Within r2SCAN, the (11$\bar{2}$0) surface plane of Zr$_{27}$PTe$_{26}$ (#187) is found to have an E$_{surf}$ of 1.09 J m-2.
Within r2SCAN, MnRh$_{36}$Sn$_{23}$ (#146) (non-spin-polarized) is found to have a volume of 17.6 Å³/atom.
Within r2SCAN, the (110) surface plane of ZrTi$_{3}$Ge$_{2}$ (#107) is found to have a work function of 3.24 eV.
antimony(III) sulfide (#14) was studied in r2SCAN+rVV10, where its calculated electronic band gap equals 1.77 eV. As measured, Sb2S3 (Pnma) has a band gap of 1.78 eV (298 K, direct).
AgIn$_{3}$P$_{2}$Te$_{2}$ (#115) was studied in r2SCAN, where its compression modulus equals 53 GPa.
Within PET-MAD, on structures that it relaxed and DFT didn't, the (001) surface plane of BaNb$_{7}$O$_{9}$ (#123) (remark: on the BaO side of (001), O next to Ba, H to O) is found to have a co-adsorption energy of neighbouring H$_{2}$O fragments from a machine-learning interatomic potential at its own optimised geometries of -1.32 eV.
Within r2SCAN, the (10$\bar{1}$3) surface plane of Zr$_{2}$MnFe$_{3}$ (#194) is found to have an E$_{surf}$ of 2.23 J m-2.
SrCa(O$_{2}$)$_{2}$ (#5) was studied in DD-r2SCANH with spin-orbit coupling, where its calculated electronic band gap equals 6.96 eV.
The (102) surface plane of trititanium pentoxide (#12) was studied in r2SCAN, where its E$_{surf}$ equals 0.93 J m-2.
AgGaTeSe (I212121) was studied in HSE06, where its calculated electronic band gap equals 1.33 eV.
The (010) surface plane of tristrontium aluminate (#14) was studied in band alignment in G0W0 (on r2SCAN's bands) (remark: the crystal distorts in a learned potential), where its ionization energy (G0W0) equals 7.40 eV and its depth of the G0W0 quasiparticle conduction band edge below the vacuum level equals 0.77 eV.
Sc4GeS3 (I4/mmm) was studied in r2SCAN+rVV10, where its total magnetic moment per atom equals 0.00 μB per atom.
The (001) surface of Hg3BeS4 (I-42m) was studied in HSE06, as a correction to r2SCAN+rVV10 (remark: about 0.3 eV more on a face of like energy), where its HSE06 depth of the valence band maximum below the vacuum level equals 5.92 eV and its HSE06 electron affinity of the most stable surface equals 4.43 eV.
Within r2SCAN+rVV10, SrIn2Se2S2 (Cccm) is found to have a volume of 27.4 Å³/atom.
Within the study of adsorption in HSE06 (starting from r2SCAN's structures), the (010) surface plane of SrCu$_{4}$Ag (#65) is found to have an adsorption energy E$_{ads}$ of S at the HSE06 level of -1.896 eV.
Ag$_{2}$CdSnTeSe$_{3}$ (#8) was studied in r2SCAN+rVV10, where its volume equals 28.9 Å³/atom.
TaCuAl (Amm2) was studied in r2SCAN, where its shear elastic modulus equals 112 GPa and its modulus of elasticity equals 280 GPa.
O'3-NaNiO2 (C2/m) was studied in r2SCAN+U, where its compression modulus equals 126 GPa. When it is measured, the bulk modulus is 119.6 GPa (monoclinic Jahn-Teller distorted layered, 290 K, high-pressure neutron powder diffraction).
Within an optimally tuned hybrid (PBE-based, with a spin-orbit correction), Ba$_{3}$In$_{2}$O$_{6}$ (#139) is found to have a calculated optimally tuned hybrid-functional separation between the lowest direct gap and the fundamental gap of 0.71 eV.
Within the study of adsorption in HSE06+D4 (starting from r2SCAN's structures), the (010) surface plane of Ca$_{5}$Rh$_{14}$B$_{10}$ (#69) is found to have an adsorption energy E$_{ads}$ of CO calculated using HSE06 with the D4 dispersion correction of -3.01 eV.
The (221) surface of V2IrB2 (Pnnm) was studied in PBEsol, where its work function equals 4.93 eV.
Within the study of adsorption in HSE06 (starting from r2SCAN+rVV10's structures), the (010) surface plane of ScInTe$_{3}$ (#36) is found to have an adsorption energy E$_{ads}$ of S at the HSE06 level of 1.30 eV.
Within r2SCAN+rVV10, a (110) slab of Hg7In32TcSe24 (P1, triclinic) (remark: perhaps lowered by a distortion) is found to have an E$_{surf}$ of 0.42 J m-2.
Ga$_{2}$SnO$_{4}$ (#190) was studied in HSE06, where its ΔE$_{f}$ equals -1.48 eV/atom.